Calculated properties

crystal	space group	theory	result	measured
Cr₅Ge₃	I4/mcm, tetragonal	HSEsol	volume 15 Å³ per atom	-
B2 RhGa	Pm-3m, cubic	r2SCAN+D4	volume 13 Å³ per atom	volume = 13.55 Å³/atom (diffraction)
CaMn₂O₄	Pbcm, orthorhombic	PBE+D3	formation energy per atom -2.2 eV per atom	-
matlockite-type barium fluorochloride	P4/nmm, tetragonal	MS2	longitudinal elastic wave velocity 3.98 km/s; vT 2.09 km/s; Debye temperature 244 K	-